Computed values

monoclinic titanium germanide TiGe (P2_1/m) / AM05 / DOS near EF (about ±0.4 eV) 0.554 states/eV per atom
trigonal potassium indium oxide KInO2 (P-3m1) / SevenNet-0 (machine-learned potential) / compression modulus 84 GPa
tetragonal intermetallic RhCu5 (P4/mmm), on the lattice of AuCu5 / HSE / calculated VBM–CBM gap 0.00 eV
cubic intermetallic LiZrRhSn (F-43m) / r²SCAN / cell volume per atom 16.7 Å^3/atom
tetragonal silver mercury tin telluride Ag2HgSnTe4 (I-42m) / r²SCAN / calculated VBM–CBM gap 0.00 eV
tetragonal intermetallic ScCuAl2 (P4/mmm) / HSE / compression modulus 91 GPa
HfGe (P63/mmc), started as wurtzite / r2SCAN-L / cell volume per atom 24.4 Å^3/atom
Li3BrICl (Cc), +1.5% biaxial strain in the (100) plane, other dimensions held / evGW@r2SCAN / calculated VBM–CBM gap 7.57 eV
hexagonal intermetallic TiZnGa (P-6m2) / SevenNet-l3i5 (machine-learned potential) (remark: without LO-TO splitting) / highest-frequency Γ mode without LO–TO splitting 260 cm^-1
monoclinic aluminum chromium nitride Al2CrN3 (C2/m) / HSE / largest atomic spin magnetic moment 2.571 μB
YScAl4 (F-43m) / N12 / DOS near EF (about ±0.2 eV) 0.619 states/eV per atom
NaBaAgSnS4 (I-4), at 1 GPa / GGA-PBEsol / minimum optical phonon frequency ω_min at the Γ point (imaginary modes negative) 35.64 cm^-1 / average ε∞ 6.159 / n_avg (long-wavelength limit, mean over directions) 2.482 / signed birefringence (nε − nω) -0.145
monoclinic gold bismuth telluride Au3BiTe4 (C2/m), on the lattice of Ag3BiTe4 / GGA-PBEsol / DOS near EF (about ±0.2 eV) 0.359 states/eV per atom
trigonal magnesium cadmium sulfide MgCd3S4 (P3m1), +3% uniaxial strain along [0001] / PET-OMAD-S+D3(BJ) (machine-learned potential) / cell volume per atom 23.7 Å^3/atom
chalcopyrite SnCdSb2, +1.2% biaxial strain in the (100) plane / GGA-PBEsol / cell volume per atom 34.6 Å^3/atom
C15 Co2Zr, +0.8% uniaxial strain along [001] / SevenNet-0 (machine-learned potential) / strain energy 0.313 meV per atom / σ_uniaxial (tensile > 0) 0.903 GPa
In2Ag2SnSb (P4mm) / HISS+SOC / calculated VBM–CBM gap 0.00 eV
rhombohedral Cd3BeS2Se2 (R3m) / AM05 (remark: doubtful: it includes the strain energy of another functional's geometry) / formation energy from the elements -0.37 eV/atom
full-Heusler SnPd2Lu, +1.5% shear strain between [001] and [110] / GGA-PBEsol / room-temperature resistivity 42.9 μΩ cm; vs experimental value: unstrained SnPd2Lu (Fm-3m): resistivity = 64.4 μΩ cm (polycrystal, 300 K, ac van der Pauw four-probe)
Ca4PbO5 (I4), on the lattice of Sr4PbO5 / HSE / calculated VBM–CBM gap 3.84 eV
hexagonal yttrium lithium oxide YLiO2 (P6_3/mmc) / r²SCAN / direction-averaged hole mass mh (harmonic mean) 1.394 mₑ
rhombohedral Sn2Pb3SeTe4 (R3m) / PET-OMAD-S (machine-learned potential) (remark: without LO-TO splitting) / highest-frequency Γ mode without LO–TO splitting 138 cm^-1
rhombohedral cesium lanthanum telluride CsLaTe2 (R3m), +2.4% uniaxial strain along [11-20] / GGA-PBEsol / strain energy 2.114 meV per atom / σ_uniaxial (tensile > 0) 0.732 GPa
monoclinic intermetallic Ni3PdAg (C2/c) / r²SCAN / net magnetic moment μ 0.50 μB per atom